Calculated properties

MACE-MPA-0 (machine-learned potential) predicts that a (001)-oriented surface of galena (lead sulfide) (Fm-3m, no. 225) (17.7 Å thick layer) has a surface energy of 0.16 J/m2.
PBEsol gives a Cd3ZnSe4(010) slab (Cm, no. 8) (10.5 Å thick layer) an electron affinity of 4.29 eV.
PBE gives a tantalum pentoxide(010) slab (Cmmm, no. 65) (6.6 Å thick layer) an electron affinity of 3.66 eV. In the lab, Ta2O5 (phase not stated) shows an electron affinity of 3.3 eV.
LDA predicts that WMoSe4 (P-6m2, no. 187) (+0.75% biaxial strain in the (0001) plane) has a calculated widest gap near the Fermi level of 0.726 eV and a calculated gap between filled and empty levels of 0.726 eV. Measurements on Mo0.5W0.5Se2 (monolayer, P63/mmc) find an optical gap of 1.57 eV (monolayer, 300 K, photoluminescence).
PBE0@PBE gives a sheet of Mg2H2O3 (P-3m1) (1 layer) a calculated band gap of 4.94 eV.
PBE predicts that antimony replacing tin (site 2 of 2) in Sn4Bi2Se7 (C2/m, no. 12) (with 12.5% antimony) has a lattice constant a of 13.62 Å, a lattice constant b of 6.048 Å, a lattice constant c of 9.546 Å, a mean distance from the doped site to its 6 nearest neighbours of 2.992 Å and a change in volume per atom of 0.825 %.
PBE predicts that Sr2HfZrO6 (C2/m) has an energy of mixing from SrZrO3 and SrHfO3 in the Imma structure of 0.264 meV/atom.
PBE gives a Pb3S2Se(11-20) slab (P-3m1, no. 164) (8.4 Å thick layer) an electron affinity of 3.29 eV.
PBEsol gives Cd2AsP3 (C2, no. 5) (remark: doubtful) a hole mass (harmonic mean over directions) of 0.656 m_e.
PBEsol predicts that a cadmium telluride(110) slab (11.7 Å thick layer) has a calculated band gap of 1.18 eV. In experiments on bulk CdTe (zincblende, F-43m), the band gap is 1.56 eV (300 K).
rev-vdW-DF2 gives a 2D slab of SnSb2Te4 (R-3m, no. 166) (1L) a cleavage energy of 0.33 J/m2.
rigid-ion Morse (force field) gives a polar orthorhombic zirconia(100) slab (5.3 Å thick layer) (remark: doubtful: a label or description may not fit the structure that was computed) a surface energy of 2.42 J/m2. When ZrO2 (phase not stated) is measured, the mean surface energy is 0.6 J/m².